Calculated properties

DFT-PBE run on orthorhombic PtPdSi2 [Pmc2_1, #26] finished: V/N = 15.3 Å^3/atom
PBE+D4 run on Ga4SeS3 [P3m1], I substituting for Se, 1 in 4 (remark: doubtful: the moment doesn't fit the electron count, so bands are partly filled on this k-mesh) finished: cell spin magnetic moment = 0.877 μ_B, largest atomic spin magnetic moment = 0.059 μ_B
DFT-PBEsol run on orthorhombic MgZn2O3 [Imm2, #44], neutral O-site vacancy (V_O) (site 1 of 3), +1% equibiaxial strain in (100) ∥ cubic {110}, supercell size: 30 atoms finished: calculated widest DOS gap near the Fermi level EF = 2.189 eV, calculated ε(lowest unoccupied) − ε(highest occupied) = 2.189 eV [observed: MgZn2O3 (alloy, P63mc): band gap = 3.99 eV (film, optical transmission)]
DFT-PBE run on trigonal Al2GaNP2(11-20) slab [P3m1, #156], 5.5-Å-thick slab (remark: doubtful: it includes the strain energy of another functional's geometry) finished: surface energy per unit area = 0.76 J/m²